1. CrF4 (C2/c): r2SCAN+rVV10 volume 12.2 Å³ per atom
2. PSBr3 (Pnma): r2SCAN+D4 net moment 0.00 μB per atom
3. EuIrAl4Si2 (P4/mmm): DFT-PBE volume 18.3 Å³ per atom [measured: volume = 18.18 Å³/atom (295 K, diffraction)]
4. B14Mo4V (No. 187): DFT-PBE energy of formation -0.36 eV per atom
5. CoCs3CuO5 (No. 12): DFT-PBEsol net moment 0.00 μB per atom
6. AgCu2Na3O6 (No. 2): DFT-HSE06 calculated band gap 2.43 eV
7. CaF6Sn2 (No. 2): r2SCAN+rVV10 volume 16.0 Å³ per atom [measured: volume = 16.73 Å³/atom (diffraction)]
8. AsSU (No. 139): r2SCAN+rVV10 energy of formation -1.45 eV per atom
9. InKTe (No. 194): DFT-r2SCAN density 4.47 g/cm³, cohesive energy 2.49 eV/atom
10. BiCuK2 (No. 63): DFT-r2SCAN calculated band gap 1.12 eV
11. ordered Hf0.5Zr0.5Si2 (No. 38): DFT-r2SCAN energy of formation -0.61 eV per atom
12. BeCO3 (Ama2): G0W0 with the Bethe-Salpeter equation (from r2SCAN) (remark: estimated for the indirect exciton, with the direct one at 6.97 eV) calculated optical gap by G0W0 and the Bethe-Salpeter equation 6.82 eV
13. O4TiU (No. 15): DFT-r2SCAN mean voltage with Li down to 0.05 V 0.38 V, capacity for Li down to 0.05 V 587 mAh/g, change of volume with Li down to 0.05 V 76 %
14. Cl4Li2Mn (No. 160): r2SCAN+U+rVV10 calculated least direct gap 4.45 eV
15. FeO2Tl (No. 155): DFT-r2SCAN density 7.60 g/cm³, energy above competing phases -50 meV/atom, cohesive energy 4.46 eV/atom
16. Be2LaRh3 (No. 191): DFT-r2SCAN energy of formation -0.69 eV per atom
17. Be2EuO7Si2 (No. 5): DFT-r2SCAN (remark: the magnetic order is undecided) largest atomic moment 6.81 μB, magnetisation 0.64 T, lead of parallel spins over the best other order 0.0 meV per magnetic atom
18. CuFe3Li4O8 (No. 166): r2SCAN+U calculated band gap 0.48 eV
19. Li3FeIn2O6 (C2/m): r2SCAN+U volume 10.3 Å³ per atom
20. YPdIn2 (Cmcm): DFT-r2SCAN volume 22.0 Å³ per atom
21. AuBr3Li2 (No. 166): r2SCAN+rVV10 energy of formation -1.15 eV per atom
22. RhTeCl (P2/m): r2SCAN+rVV10 (remark: the magnetic order is undecided) net moment 0.09 μB per atom
23. F4K2ORe (No. 123): DFT-r2SCAN volume 17.1 Å³ per atom
24. MgO4W (No. 63): DFT-r2SCAN net moment 0.00 μB per atom